Computed values

Q: What does PBEsol give for ZrTiN2O in Cm (+1.6% uniaxial strain along [100])?
A: The atomic volume is 10.9 Å³ per atom.

Task: estimate the r2SCAN result for RbZn$_2$BO$_3$Br$_2$ in R32.
Answer: atomic volume 23.5 Å³ per atom

Task: estimate the HSE06 result for a sheet of MoO3 (-1.6% biaxial strain in its plane).
Answer: calculated lowest direct band-gap energy E$_{dir}$ 3.812 eV

Q: What does PBEsol give for ordered Zr$_{0.75}$Ti$_{0.25}$N in Imma?
A: The ΔH$_f$ is -1.92 eV/atom.

Q: What does PBEsol give for MgZn$_5$O$_6$ in P3m1?
A: The calculated lowest direct band-gap energy E$_{dir}$ is 0.953 eV.

Task: estimate the PBE result for rutile hafnium oxide (+3% biaxial strain in the (001) plane).
Answer: frequency of the lowest Γ-point optical mode (negative values denote imaginary frequencies) 95.84 cm^-1

Q: What does MACE-MPA-0 (machine-learned potential) give for Fe$_4$Co$_3$Mn in P4/mmm?
A: The elastic modulus C$_{44}$ is 139.6 GPa.

Task: estimate the PET-OMat-S (machine-learned potential) result for tantalum phosphide in Fm$\bar{3}$m.
Answer: ΔH$_f$ -0.41 eV/atom

Q: What does r2SCAN give for Zn$_2$Cd$_4$SeTe$_5$ in Pmm2 (+2.4% biaxial strain in the (010) plane)?
A: The first-shell Cd bond distance (max.) is 2.858 Å and the strain perpendicular to the (010) plane is -1.885 %.

Task: estimate the PBEsol result for La2NiTiO6 in P4/mmm.
Answer: DOS near E$_F$ (about ±0.2 eV) 0.202 states/eV per atom, maximum atom-resolved spin moment 0.065 μ_B and spin polarization near E$_F$ 5.98 %
Experiment gives La2NiTiO6 (P21/c) an ordered moment of 2.05 μB (for Ni, 1.5 K, neutron powder diffraction).

Q: What does GW (G₀W₀@PBE) give for magnesium germanium nitride in P3m1?
A: The calculated bandgap energy is 1.31 eV.
In the lab, MgGeN2 (Pna21) shows a band gap of 4.28 eV (film, optical transmittance).

Task: estimate the r2SCAN result for In$_6$Al$_2$P$_7$As in P3m1 (on the lattice of Ga6Al2P7As).
Answer: hole effective mass (harmonic mean over directions) 0.361 mₑ

Task: estimate the PET-MAD-S 1.6 (machine-learned potential) result for CuAu-I ordered In$_{0.5}$Ga$_{0.5}$As in P$\bar{4}$m2 (+3% uniaxial strain along [110], other dimensions held) (remark: without LO-TO splitting).
Answer: ω$_{max}$(Γ) 232 cm^-1

Q: What does r2SCAN+rVV10 give for Lu$_4$ScGaAl$_2$O$_{12}$ in R3 (+2.4% uniaxial strain along [1-100])?
A: The calculated bandgap energy is 4.19 eV.

Task: estimate the PBE+D4 result for Hg2SeTe in R3m (remark: without LO-TO splitting).
Answer: ω$_{max}$(Γ) 158 cm^-1

Q: What does PBEsol give for ordered Ga$_{0.2}$Al$_{0.8}$P in Imm2 (at 0.5 GPa)?
A: The calculated lowest direct band-gap energy E$_{dir}$ is 1.474 eV.